DFT results

## Sn2S3Se (Cm, no. 8), isolated sheet, 2-layer slab
rev-vdW-DF2 results
remark: doubtful
conduction band minimum below the vacuum level: 5.7 eV

## ThFeB4 (Cmmm, no. 65)
PET-OMat-S (machine-learned potential) results
modulus of rigidity (Hill average): 163.9 GPa
aggregate Young's modulus Y (VRH): 393.2 GPa
highest zone-center phonon frequency of the computed cell: 953.4 cm⁻¹
Voigt-Reuss-Hill Poisson ratio ν_VRH: 0.200
longitudinal sound speed in the polycrystalline material: 7.040 km/s
speed of sound (shear waves, polycrystal): 4.312 km/s

## CsNiCl3-type CsCdBr3, (10-10) slab, 13.2-Å-thick slab
revTPSS results
ionization energy: 5.8 eV

## Al4N2SbP (Pm, no. 6)
MACE-MPA-0 (machine-learned potential) results
bulk modulus K: 109 GPa

## HfZrSi2S2 (P4mm, no. 99), Sn_Zr, 1/4 substitution
DFT (PBE) results
remark: doubtful
substitutional energy: 4.8 eV

## Hf2ZrSe3Te3 (P3m1, no. 156), Cl_Te (site 1 of 3), Cl doping level: 8.33%
PBE+D3(BJ) results
remark: doubtful
N(E) within ~0.4 eV of EF: 0.250 states/eV per atom

## AgBi2S3Br (P21/m, no. 11), (010) slab, 10.0-Å-thick slab
HSE06@PBE results
theoretical E_gap: 2.0 eV

## α-HGaO2 (Pnma, no. 62)
DFT (PBE) results
remark: doubtful: it includes the strain energy of another functional's geometry
formation energy: -1.5 eV per atom
experiment: formation enthalpy -705.1 kJ/mol (powder, from solubility measurements and heat-capacity entropy)

## Tl4O3 (P21/m), sheet, 1 layer
rev-vdW-DF2 results
conduction band minimum below the vacuum level: 3.7 eV

## Bi4O4I3Br (Pm, no. 6)
DFT-LDA results
theoretical E_gap: 1.6 eV
experiment: Bi4O4I3Br (alloy, P4/nmm): band gap 1.76 eV (diffuse-reflectance absorption edge)

## GeSi2N4 (Pm, no. 6)
DFT (PBE) results
cell parameter a: 7.789 Å
b-axis length: 2.987 Å
length of lattice vector c: 7.819 Å
crystallographic density Dx: 3.884 g/cc
mean NN distance: 1.758 Å
β angle of the conventional unit cell: 119.7 °

## RuNiAl2 (Fm-3m, no. 225), Mn_Ni, 1/8 substitution
DFT (PBE) results
N(E) within ~0.4 eV of EF: 0.421 states/eV per atom

## zircon-type HfSiO4, Y_Hf, 1/6 substitution
PET-OMat-S (machine-learned potential) results
substitutional energy: 2.1 eV

## VMoN2 (P3m1, no. 156)
DFT-LDA results
N(E) within ~0.4 eV of EF: 0.393 states/eV per atom

## SnSiO4 (Cmmm, no. 65), (010) slab, 16.3-Å-thick slab
DFT (PBE) results
conduction band minimum below the vacuum level: 5.8 eV

## KCaCO3F (P-6m2, no. 187), (11-20) slab, 7.7-Å-thick slab
r2SCAN meta-GGA results
remark: doubtful: it includes the strain energy of another functional's geometry
surface formation energy: 0.5 J m-2

## Hg2SSe (P3m1, no. 156)
DFT (PBE) results
remark: without LO-TO splitting
highest Γ-point phonon frequency: 227 cm⁻¹

## ZnS (Cm)
HSE06@PBE results
theoretical widest band gap in the vicinity of the Fermi level: 3.191 eV
theoretical energy separation between the highest filled and lowest empty states: 3.191 eV
experiment: ZnS (β (cubic)): band gap 3.6 eV (direct)

## Sc3AlN4 (Pm-3m, no. 221)
DFT (PBE) results
modulus of rigidity (Hill average): 158.9 GPa
aggregate Young's modulus Y (VRH): 378.6 GPa
formation energy referenced to the Fm-3m phases of ScN and AlN: 120.9 meV atom⁻¹
Voigt-Reuss-Hill Poisson ratio ν_VRH: 0.191
longitudinal sound speed in the polycrystalline material: 10.00 km/s
speed of sound (shear waves, polycrystal): 6.180 km/s

## GeSi5C6 (P3m1, no. 156)
DFT (PBE) results
theoretical widest band gap in the vicinity of the Fermi level: 1.768 eV
theoretical energy separation between the highest filled and lowest empty states: 1.768 eV

## PdNi (C2/m)
r2SCAN meta-GGA results
N(E) within ~0.4 eV of EF: 1.064 states/eV per atom
degree of spin polarisation around EF: -72.60 %
largest local magnetic moment (spin contribution): 0.953 Bohr magnetons

## ZrSe2 (P21/c, no. 14), N_Se (4-fold site), 1/16 substitution
DFT-LDA results
substitutional energy: 0.8 eV

## Janus PtSSe (P3m1, no. 156), isolated sheet, 2-layer slab
PBE+D3(BJ) results
remark: doubtful
ionization energy: 5.7 eV

## 2H-MoS2, V_Mo (q = 0), in the sulfur-rich limit, using a cell of 24 atoms
PBE+D3(BJ) results
E_f: 3.9 eV

## WMoS4 (Pm, no. 6), isolated sheet, 2-layer slab
PBE+D3(BJ) results
cleaving energy: 0.6 J m-2

## Hf2Sn2S3Te5 (Pm, no. 6)
revPBE results
N(E) within ~0.4 eV of EF: 0.295 states/eV per atom

## In2GaP3 (Imm2), Sn substituting for In, 1 in 10
r2SCAN meta-GGA results
cell parameter a: 4.069 Å
b-axis length: 12.27 Å
length of lattice vector c: 5.774 Å
mean dopant–neighbour distance over the 4 closest atoms: 2.585 Å
ΔV/V (per-atom volumes): 0.919 %

## GeSi5N8 (Pm, no. 6), N_i (q = 0), 42-atom supercell
DFT (PBEsol) results
theoretical widest band gap in the vicinity of the Fermi level: 1.665 eV
theoretical energy separation between the highest filled and lowest empty states: 0.759 eV

## MgHg2 (I4/mmm), (001) surface, 8.8 Å film
DFT (PBE) results
work function Φ: 4.1 eV

## CsAuBr3 perovskite (I4/mmm), (100) surface, 4.0 Å film
revTPSS results
conduction band minimum below the vacuum level: 5.1 eV

## InGaPAs (I212121, no. 24)
r2SCAN meta-GGA results
highest zone-center phonon frequency of the computed cell: 343.6 cm⁻¹
formation energy referenced to the P-4m2 phases of In2PAs and Ga2PAs: 10.43 meV atom⁻¹

## Si4Ge3C (P-43m, no. 215)
DFT (PBE) results
cell parameter a: 5.283 Å